Simulation summary

According to r2SCAN+D4, tetragonal ordered In$_{0.6}$Al$_{0.4}$P (I-4m2, #119) has a lowest zone-centre optic mode frequency (negative when imaginary) of 58.61 cm⁻¹, a ⟨ε$_{∞}$⟩ of 8.550 and a n$_{∞}$ (orientational average) of 2.924.

At the DFT-PBEsol level, tetragonal ZnPt$_{5}$P (P4/mmm, #123) (remark: without LO-TO splitting) shows a highest Γ-point phonon frequency of 350 cm⁻¹.

According to DFT-HSE06, tetragonal NaGaSnO$_{4}$ (I-4, #82) has a theoretical bandgap of 4.16 eV.

At the r2SCAN-L level, tetragonal BaNbRhAs$_{2}$ (I-4m2, #119) (remark: doubtful: it includes the strain energy of another functional's geometry) shows an enthalpy of formation of -0.86 eV/atom.

At the revTPSS level, monoclinic NbN (Cm, #8) (in the unit cell of WN) shows a theoretical bandgap of 0.00 eV. Experimentally, unstrained NbN (phase not stated) has a band gap of 0 eV (a metal, no gap).

At the DFT-r2SCAN level, Bi2Ti4O11 (C2/m) (-1% biaxial strain in the (001) plane) shows a volume per atom of 12.1 Å^3/atom. As measured, unstrained Bi2Ti4O11 (C2/m) has a volume of 12.24 Å³/atom (diffraction).

At the HSE06+D3(BJ) level, monoclinic SO$_{3}$ (P2$_{1}$/c, #14) (biaxial ε$_{∥}$ = +0.75%, (001) plane) shows a volume per atom of 13.5 Å^3/atom. In experiments on unstrained SO3 (P21/c), the volume is 13.78 Å³/atom (diffraction).

According to rVV10, trigonal TiNbNi$_{2}$Zn$_{2}$ (P-3m1, #164) has a volume per atom of 14.0 Å^3/atom.

According to OFR2, MoTa3Nb2C3 (P3m1) has a volume per atom of 13.6 Å^3/atom.

According to DFT-PBEsol, InAl3P2Sb2 (Cm) (+1.5% shear strain between [010] and [001]) has an elastic strain energy of 0.568 meV atom⁻¹ and a shear component of the stress tensor of 0.473 GPa.

At the DFT-r2SCAN level, tetragonal Hf$_{4}$PtPd (P4/mmm, #123) (+2.4% [001] uniaxial strain, lateral dimensions fixed) (remark: without LO-TO splitting) shows a highest Γ-point phonon frequency of 170 cm⁻¹.

At the PBE0 level, trigonal MoCl$_{6}$ (P-31m, #162) (under 1.5 GPa pressure) shows a theoretical smallest direct gap of 2.501 eV.

According to DFT-r2SCAN, AgAlSO5 (C2/c) (remark: without LO-TO splitting) has a highest Γ-point phonon frequency of 1123 cm⁻¹.

At the r2SCAN+D3(BJ)-ATM level, monoclinic KHCl$_{2}$ (C2/c, #15) shows an electron effective mass of 0.47 mₑ.

At the DFT-PBEsol level, MgZrZn (P4/nmm) (+3.6% biaxial strain in the (001) plane) shows an electronic density of states near the Fermi level (within about 0.2 eV) of 0.698 states/eV per atom, an elastic strain energy of 10.30 meV atom⁻¹ and a direction-averaged in-plane stress σ$_{ip}$ (positive for tension) of 0.839 GPa.

At the LC-ωPBE+SOC level, rhombohedral K$_{3}$Au$_{3}$P$_{2}$ (R-3m, #166) shows a theoretical smallest direct gap of 5.329 eV.

According to PET-OMat-S (machine-learned potential), tetragonal HfFeNiSi$_{2}$ (I-4m2, #119) (-2.4% uniaxial deformation along [001]) has an elastic strain energy of 5.248 meV atom⁻¹ and a uniaxial stress σ (positive in tension) of -5.221 GPa.

According to DFT-r2SCAN, akimotoite (MgSiO3) (R-3) (+4.5% uniaxial strain along [0001], other dimensions held) has a theoretical smallest direct gap of 6.651 eV. As measured, unstrained MgSiO3 (enstatite, Pbca) has a band gap of 8.8 eV (300 K, normal-incidence specular reflectance).

At the DFT-r2SCAN level, tetragonal ScRh$_{2}$Ge$_{2}$ (I4/mmm, #139) shows an a-axis lattice constant of 4.037 Å, a lattice parameter c of 10.16 Å, a mass density of 7.941 g/cm3, a mean nearest-neighbor separation of 2.554 Å and an average distance d$_{avg}$ from Sc to the 16 nearest atoms of 3.173 Å.

At the rMS-RPBEl level, CuAg3 (Pm-3m) shows an enthalpy of formation of 0.07 eV/atom.

According to HSE06+D3(BJ), cubic NO2 (Im-3) has a theoretical bandgap of 4.60 eV.

According to DFT-HSE06, tetragonal Ca$_{4}$AsSbO (I4mm, #107) (biaxial ε$_{∥}$ = +0.8%, (100) plane) (remark: without LO-TO splitting) has a highest Γ-point phonon frequency of 376 cm⁻¹.

According to DFT-PBEsol, tetragonal Ga$_{2}$Te$_{5}$ (I4/m, #87) has a volume per atom of 30.2 Å^3/atom.

According to GFN1-xTB (tight binding), rhombohedral InGa$_{4}$As$_{4}$Sb (R3m, #160) has a volume per atom of 25.2 Å^3/atom.

At the DFT-r2SCAN level, CaCd2Sb2 (P-3m1) (at 6 GPa) shows a volume per atom of 26.0 Å^3/atom. Measurements on CaCd2Sb2 (P-3m1) at ambient pressure find a volume of 28.44 Å³/atom (diffraction).

At the HISS+SOC level, orthorhombic PbSn$_{3}$Se$_{2}$S$_{2}$ (Cmmm, #65) shows a theoretical bandgap of 0.00 eV.

At the optPBE-vdW level, tetragonal B$_{2}$NAs (P-4m2, #115) (+0.8% uniaxial deformation along [001]) shows a volume per atom of 9.9 Å^3/atom.

At the DFT-HSE06 level, orthorhombic BiMoN$_{3}$ (Pmc2$_{1}$, #26) (in the unit cell of YMoN$_{3}$) shows a theoretical bandgap of 1.30 eV.

At the DFT-HSE06 level, rhombohedral SrAg$_{4}$Sb$_{2}$ (R-3m, #166) (+2% uniaxial deformation along [11-20]) shows a theoretical bandgap of 0.00 eV.

According to DFT-r2SCAN, orthorhombic MoSi$_{2}$C$_{3}$ (Imm2, #44) has an enthalpy of formation of 0.17 eV/atom.

At the DFT (LDA) level, HfS (F-43m) shows an electronic density of states near the Fermi level (within about 0.2 eV) of 1.138 states/eV per atom, a ⟨v$_{F}$⟩ of 3.267 10⁵ m/s and a relative energy E$_{rel}$ (reference: P-6m2 structure) of 887.1 meV atom⁻¹.

According to HISS, trigonal TiNb$_{3}$C$_{2}$ (P3m1, #156) has a theoretical bandgap of 0.00 eV.